{"formula": "CsRb2MnO4", "sg": "I-4", "xc": "r²SCAN", "E_f [eV/atom]": -1.8}
{"formula": "copper aluminum oxide CuAl2O4", "sg": "P-42m", "experiment": "CuAl2O4 (Fd-3m): formation enthalpy = -1824 kJ/mol (powder, DSC of the reaction with CO)", "xc": "PBEsol+D3", "remark": "doubtful: it includes the strain energy of another functional's geometry", "E_f [eV/atom]": -2.1}
{"formula": "scandium molybdenum oxide Sc2MoO6", "sg": "I-42m", "xc": "RPA@r2SCAN", "remark": "doubtful: it includes the strain energy of another functional's geometry", "E_f [eV/atom]": -2.9}
{"formula": "W5Ge", "sg": "Cmmm", "xc": "PBEsol", "E_f [eV/atom]": 0.2}
{"formula": "ordered MgS0.25Te0.75", "sg": "R3m", "xc": "LDA", "E_f [eV/atom]": -1.0}
{"formula": "Heusler MnPd2Sn", "xc": "MS2", "remark": "doubtful: it includes the strain energy of another functional's geometry", "E_f [eV/atom]": -0.5}
{"formula": "platinum palladium nickel germanide PtPd2NiGe4", "sg": "Pm", "xc": "SOGGA", "E_f [eV/atom]": -0.5}
{"formula": "ordered CsAlSe1.5S0.5", "sg": "Pm", "xc": "r²SCAN", "E_f [eV/atom]": -1.4}
{"formula": "K4Na2AsBi", "sg": "P-6m2", "xc": "WC", "E_f [eV/atom]": -0.5}
{"formula": "Pb7SnS6Se2", "sg": "C2/m", "xc": "HSE06", "E_f [eV/atom]": -0.5}
{"formula": "AlGaSSe2", "sg": "Cc", "xc": "r²SCAN", "E_f [eV/atom]": -0.9}
{"formula": "ordered Mg0.25Hg0.5Zn0.25Se", "sg": "Ama2", "xc": "PBEsol", "E_f [eV/atom]": -0.5}
{"formula": "LaAlP2O6", "sg": "R-3m", "xc": "HSE06", "remark": "doubtful: it includes the strain energy of another functional's geometry", "E_f [eV/atom]": -2.7}
{"formula": "Cd3SbCl3", "sg": "Pm-3m", "xc": "LDA", "E_f [eV/atom]": -0.7}
{"formula": "Ti3S4Te2", "sg": "C2/m", "xc": "SevenNet-l3i5 (machine-learned potential)", "remark": "doubtful: it includes the strain energy of another functional's geometry", "E_f [eV/atom]": -1.1}
{"formula": "rubidium gold bromide Rb2AuBr7", "sg": "I4/mmm", "xc": "PBEsol", "E_f [eV/atom]": -1.0}